[B3LYP] Ca2CdTeO6 (R3): theoretical band gap = 4.01 eV [experimental value: Ca2CdTeO6 (P21/c): band gap 3.9 eV (powder, diffuse reflectance)]
[PBEsol+D3(BJ)] ordered CdSe₀.₆Te₀.₄ (Imm2), (010) plane strained biaxially by +0.8%: theoretical band gap = 0.37 eV [experimental value: CdSe0.6Te0.4 (hexagonal, P63mc): band gap 1.55 eV (film, optical absorption)]
[GW (G0W0 from r²SCAN)] SrZnGa₂O₅ (C2): theoretical band gap = 3.70 eV
[DFT-HSE06] BaGa2As2O7 (R32): theoretical band gap = 5.42 eV
[DFT (LDA)] Ga₂AlB₂As₅ (R3m): theoretical band gap = 0.20 eV
[GLLB-SC] pyrophyllite dehydroxylate (Al₂Si₄O₁₁), (001) plane strained biaxially by +1.5%: theoretical band gap = 8.33 eV
[DFT-HSE06] ordered Sn₀.₅Ge₀.₅As (I4̄2d), fixed ZnGeAs₂ cell: theoretical band gap = 0.00 eV
[WC] ordered Mg₀.₇₅Hg₀.₂₅Te (P4̄3m), P = 4 GPa: theoretical band gap = 1.28 eV
[DFT-HSE06] WVC (P3̄m1): theoretical band gap = 0.00 eV
[DFT-HSE06] Rb3BAs2 (C2/c), at 3 GPa: theoretical band gap = 2.35 eV
[DFT-HSE06] KSrMg₄ (F4̄3m): theoretical band gap = 0.00 eV
[DFT-PBEsol] Cu₂VS₄ (P4̄2m), (001) plane strained biaxially by +2.4%: theoretical band gap = 0.00 eV
[DFT (LDA)] Na₂InGaS₄ (I4̄2m): theoretical band gap = 1.40 eV
[DFT-HSE06] ordered Mg₀.₅Hg₀.₅S (R3̄m): theoretical band gap = 2.53 eV
[DD-PBE0] BSF (P2₁/m): theoretical band gap = 5.47 eV
[B1WC] InAlGa2P4 (Pmm2): theoretical band gap = 2.21 eV